We ran optB88-vdW on Sn7C [Pm] and found that its atomic volume is 31 A^3/atom.
When TiZnCs2Te4 [I-42m] is calculated with r2SCAN+SOC, the atomic volume is 38 A^3/atom.
When hcp cadmium [P63/mmc] is calculated with BLYP, the atomic volume is 25 A^3/atom. In experiments on it, the volume is 21.59 Å³/atom (diffraction).
We ran PET-OMat-S (machine-learned potential) on SnInAgS4 [I-4] and found that its atomic volume is 26 A^3/atom.
When LaBa [Cmmm] is calculated with HSE06, the atomic volume is 49 A^3/atom.
We ran PBEsol on PbCs2Sb2 [Ibam] and found that its atomic volume is 47 A^3/atom.
When In3Rh2 [P-3m1] (at 8 GPa) is calculated with r2SCAN+rVV10, the atomic volume is 18 A^3/atom.
We ran PET-OMat-S (machine-learned potential) on Cd2OTe [I-42d] and found that its atomic volume is 25 A^3/atom.
When ScSbS2 [P1] is calculated with PBEsol, the atomic volume is 24 A^3/atom.
We ran MS2 on cristobalite-type BPO4 [I-4] (at 12 GPa) and found that its atomic volume is 9 A^3/atom. In experiments on BPO4 (I-4) at ambient pressure, the volume is 10.38 Å³/atom (diffraction).
We ran HSE12 on eta-Ti3N2 (at 5 GPa) and found that its atomic volume is 11 A^3/atom.
When HfTiZrSn [P4mm] is calculated with PBEsol, the atomic volume is 20 A^3/atom.
When V6CN2 [P312] is calculated with r2SCAN+SOC, the atomic volume is 10 A^3/atom.
We ran optPBE-vdW on GaAl2BP4 [P3m1] (+1% biaxial strain in the (0001) plane) and found that its atomic volume is 19 A^3/atom.
We ran MS-PBEl on chalcopyrite CuBSe2 (under uniaxial strain of -3% in the [110] direction) and found that its atomic volume is 17 A^3/atom.
We ran PBEsol on AuTi3N [Pm-3m] (ε_biax = +2% in the (001) plane) and found that its atomic volume is 14 A^3/atom.